In experiments on ScPO4 (I41/amd), the band gap is 7.2 eV. ScPO₄ in Cmcm was studied in GW (G0W0 from r2SCAN), where its calculated energy band gap equals 6.53 eV.

LiH₄PCO₃ in P2₁/c (under uniaxial strain of +2.4% in the [010] direction) was studied in r2SCAN+D3(BJ), where its longest H bond length in the first coordination shell equals 1.090 angstrom and its average lateral strain equals -0.894 %.

Within DFT-r2SCAN, Li₃AgLu₄Se₈ in P-3m1 is found to have a calculated lowest direct bandgap of 1.722 eV.

Within MACE-MPA-0 (machine-learned potential), CaScIrPt in Amm2 (remark: doubtful: it relaxed to a cell whose proportions differ from the given one's by over 8%) is found to have a frequency of the lowest Γ-point optical mode (negative values denote imaginary frequencies) of 67.59 cm-1.

Within DFT-HSE06, PdNiCuSn in Pmmm is found to have an enthalpy of formation of -0.32 eV per atom.

Within DFT-HSE06, ordered Si₀.₅Ge₂.₅N₄ in Pm ([001]–[010] shear strain: +3.6%) is found to have a calculated lowest direct bandgap of 4.219 eV, a strain energy of 3.885 meV per atom and a shear stress σs of 2.901 GPa.

Rh₁₀TiGe₅ in Pm was studied in PET-OMAD-S (machine-learned potential), where its K0 equals 197 GPa.

As measured, BiFeO3 (perovskite) has a saturation moment per atom of 0.01 μB (in a saturating field, 5 K, weak ferromagnetism of canted antiferromagnet, epitaxial film, SQUID magnetometry). rhombohedral BiFeO₃ ([1-100]–[0001] shear strain: +6.75%) was studied in r2SCAN+rVV10, where its net magnetic moment μ equals 0.00 μB per atom.

Within HSE06+D3(BJ), C₁₈H₈N₄S₂ in C2/m is found to have a calculated lowest direct bandgap of 1.704 eV.

ZrNb2CrC4 in R3m was studied in MACE-MPA-0 (machine-learned potential) (remark: without LO-TO splitting), where its highest phonon wavenumber at q = 0 (without LO–TO splitting) equals 653 cm-1.

Experiment gives WSe2 (P63/mmc) a volume of 20.15 Å³/atom (diffraction). Within HSE06+D3, WSe₂ in P-6m2 is found to have a cell volume per atom of 22.0 Å3/atom.

Cs₂NaGaBr₆ in Fm-3m was studied in DFT-r2SCAN, where its calculated energy band gap equals 1.95 eV.

Within PET-OMat-S (machine-learned potential), MoMg₆ in Fm-3m is found to have a frequency of the lowest Γ-point optical mode (negative values denote imaginary frequencies) of -39.08 cm-1.

Within DFT-r2SCAN, ordered Ta₀.₅Nb₀.₅Mo in Pmmm is found to have a unit-cell edge length a of 3.216 angstrom, a b-axis lattice constant of 4.470 angstrom, a c lattice constant of 4.640 angstrom, a crystallographic density Dx of 11.60 g cm⁻³, a mean NN distance of 2.753 angstrom and a shortest Nb nearest-neighbour distance of 2.753 angstrom.

Cs₂AuH₅ in I4mm (ε_biax = -2% in the (001) plane) was studied in TASK, where its electron effective mass equals 0.89 m0.

Pb₅MgSe₃Te₃ in P3m1 was studied in DFT-PBEsol, where its cell volume per atom equals 29.3 Å3/atom.

C₆N₄ in P2₁/c was studied in r2SCAN+D3(BJ), where its shortest C nearest-neighbour distance equals 1.158 angstrom and its longest C bond length in the first coordination shell equals 1.417 angstrom.

Within SevenNet-0 (machine-learned potential), Ti₈Pt in I4/mmm (remark: doubtful: it relaxed to a cell whose proportions differ from the given one's by over 8%) is found to have an enthalpy of formation of -0.29 eV per atom.

C₃₀H₁₂O₄ in P-1 was studied in DFT (LDA) (remark: doubtful: it includes the strain energy of another functional's geometry), where its enthalpy of formation equals -0.15 eV per atom.

Os₄Pd₅ in I4/mmm was studied in PET-OMat-S (machine-learned potential), where its Hill-averaged shear modulus GH equals 109.5 GPa, its Hill-averaged Young's modulus equals 283.5 GPa, its elastic constant C11 equals 361.1 GPa, its elastic constant C12 equals 135.2 GPa, its elastic constant C13 equals 183.2 GPa and its elastic constant C33 equals 350.0 GPa.

Within DFT-r2SCAN, MgSn2O3 in P3m1 (remark: doubtful) is found to have a c lattice constant of 22.82 angstrom.

Within DFT-HSE06, Pt₅GeP in P4/mmm (fixed Pt₅SnP cell) is found to have a density of states N(E) averaged over approximately EF ± 0.2 eV of 0.322 states/eV per atom.

Within rMS-RPBEl, Rb₂Ag₂HfO₄ in C222 is found to have a hole eff. mass (directional harmonic avg.) of 1.510 m0.

Ca₂CrNbO₆ in C2/m was studied in DFT-r2SCAN (remark: doubtful), where its hole eff. mass (directional harmonic avg.) equals 6.737 m0.

Within rev-vdW-DF2, TaSn₂PtTe₈ in P3m1 is found to have an enthalpy of formation of -0.18 eV per atom.

Within BEEF-vdW, HNiS₂ in Pmn2₁ (remark: doubtful: it includes the strain energy of another functional's geometry) is found to have an enthalpy of formation of -0.22 eV per atom.

Y₄Hf₃ in I4/mmm (ε_biax = +1% in the (001) plane) was studied in PET-OMat-S (machine-learned potential), where its cell volume per atom equals 27.7 Å3/atom.

Hf₄Ru₅In in P4/mmm was studied in DFT-HSE06, where its frequency of the lowest Γ-point optical mode (negative values denote imaginary frequencies) equals 53.72 cm-1.

TaMo₂Ni in R-3m was studied in optB88-vdW (remark: doubtful: it includes the strain energy of another functional's geometry), where its enthalpy of formation equals 0.26 eV per atom.

In the lab, GeBr4 (P21/c) at ambient pressure shows a volume of 34.68 Å³/atom (93 K, diffraction). GeBr4 in I-42m (at 3 GPa) was studied in DFT (LDA), where its cell volume per atom equals 26.2 Å3/atom.

Within PET-OMat-S (machine-learned potential), Au4Ga in I-42m is found to have an elastic constant C11 of 90.90 GPa, an elastic constant C12 of 93.48 GPa, an elastic constant C13 of 100.2 GPa, an elastic constant C33 of 172.3 GPa and an elastic constant C44 of 19.79 GPa.

Within AM05+U+SOC, Eu₂HgSeTe₂ in I4/mmm is found to have a density of states N(E) averaged over approximately EF ± 0.2 eV of 0.533 states/eV per atom, a largest local spin magnetic moment μ_spin of 6.679 Bohr magnetons and a largest magnitude of the atomic orbital moment μL of 0.041 Bohr magnetons.